Compound  Space group  Case  Method  Volume [Å³/atom]  lab value
ordered Cd0.25Mg0.25Zn0.5Se0.5Te0.5  Cmm2, no. 35  -  SevenNet-0+D3(BJ) (machine-learned potential)  27.7  -
2H delafossite AuAlO2  -  -  MACE-MPA-0 (machine-learned potential)  11.5  -
Ga7P3Sb4  R3m  +2% uniaxial strain along [0001]  BLYP+D3(BJ)  25.8  -
ordered NiSi0.75Ge0.25  Pm, no. 6  -  DFT (PBEsol)  12.1  -
Ti3MoCN  Imm2, no. 44  ε_[010] = -3%, uniaxial  DFT (PBE)  12.8  -
NiFe  P2/m  -  EAM (force field)  10.5  NiFe (P4/mmm): volume = 11.49 Å³/atom (diffraction)
LaNiO3  Pm-3m, no. 221  under 3 GPa  MACE-MPA-0 (machine-learned potential)  11.5  LaNiO3 (R-3c) at ambient pressure: volume = 11.25 Å³/atom (diffraction)
VPtS4  P2/m, no. 10  -  DFT-LDA  16.8  -
GaAl6As5Sb2  R3m, no. 160  biaxially strained by +0.8% in the (0001) plane  DFT (PBEsol)  24.9  -
lanthanum disilicide  P4332, no. 212  -  r2SCAN meta-GGA  22.2  -
zinc blende aluminium antimonide  -  -  PBEsol+D3  29.2  volume = 28.86 Å³/atom (diffraction)
tantalum disulphide  R-3m, no. 166  biaxially strained by -1.5% in the (0001) plane  vdW-DF-C09  18.1  unstrained TaS2 (Fmm2): volume = 35.06 Å³/atom (diffraction)